Computed values

## sphalerite-type CdTe, +1% biaxial strain in the (001) plane
PBEsol results
remark: without LO-TO splitting
highest phonon wavenumber at q = 0 (without LO–TO splitting): 141 cm⁻¹
experimental value: unstrained CdTe (F-43m): highest zone-centre phonon 141 cm⁻¹ (Raman scattering)

## zinc-blende GaAs (space group F-43m)
bond-order (force field) results
remark: without LO-TO splitting
highest phonon wavenumber at q = 0 (without LO–TO splitting): 305 cm⁻¹
experimental value: highest zone-centre phonon 267.5 cm⁻¹ (zone-centre TO phonon)

## SrRh2 (space group Fd-3m)
PBEsol results
remark: without LO-TO splitting
highest phonon wavenumber at q = 0 (without LO–TO splitting): 229 cm⁻¹

## zinc blende ZnO, +2.4% biaxial strain in the (001) plane, other dimensions held
PBE+D3 results
remark: without LO-TO splitting
highest phonon wavenumber at q = 0 (without LO–TO splitting): 356 cm⁻¹
experimental value: unstrained ZnO (P63mc): highest zone-centre phonon 551.7 cm⁻¹ (single crystal, 10 K, inelastic neutron scattering)

## ordered W₀.₅Mo₀.₅GeSi (space group P4/mmm, no. 123)
MACE-MPA-0 (machine-learned potential) results
remark: without LO-TO splitting
highest phonon wavenumber at q = 0 (without LO–TO splitting): 378 cm⁻¹

## K1 Na1 Te1 (space group P4/nmm, no. 129)
PET-OMAD-S (machine-learned potential) results
remark: without LO-TO splitting
highest phonon wavenumber at q = 0 (without LO–TO splitting): 185 cm⁻¹

## Hg1 O2 Pb1 (space group R-3m, no. 166)
PBEsol results
remark: without LO-TO splitting
highest phonon wavenumber at q = 0 (without LO–TO splitting): 624 cm⁻¹

## ordered Cd₀.₅Zn₀.₅S (space group P-4m2, no. 115), +2.4% biaxial strain in the (001) plane, other dimensions held
PBEsol results
remark: without LO-TO splitting
highest phonon wavenumber at q = 0 (without LO–TO splitting): 286 cm⁻¹